Computed values

crystal; symmetry; system; measured; method; V/N [Å³ per atom]
trigonal MoVRbCl6; P312; -; -; r2SCAN+U+rVV10; 28.7
LuIn3Cl6; R3; -; -; GGA-PBE; 34.6
tetragonal Cu2BaTe2; I4/mmm; -; -; r²SCAN; 25.9
monoclinic Re3KO2N4; Cm; -; -; r2SCAN+rVV10; 14.0
rhombohedral CrCuP2Se6; R3; -; -; GGA-PBE; 26.7
LiPdGaF6; P-31c; -; -; r²SCAN; 11.3
trigonal As2Te; P-3m1; -; -; r2SCAN+rVV10; 25.8
triclinic AgMnSe2O6; P-1; -; -; r²SCAN; 13.3
triclinic MoVFeO7; P-1; -; volume = 14.30 Å³/atom (153 K, diffraction); PBE+U; 15.0
monoclinic Fe2TiSc3Si4; Cm; -; -; r²SCAN; 15.8
triclinic Mo3AuSeI5; P-1; no spin; -; r²SCAN; 37.1
orthorhombic Cs2O; Pnma; -; Cs2O (R-3m): volume = 33.10 Å³/atom (diffraction); r2SCAN+rVV10; 32.3
monoclinic Hg2NaO2Br; C2/c; -; -; r2SCAN+rVV10; 19.7
cubic WLaBaCsO6; F-43m; -; -; r²SCAN; 16.3
Ba2Fe2O5; Pmma; -; -; r2SCAN+U; 14.8
tetragonal Pd4Co5H; I4/mmm; -; -; r²SCAN; 11.9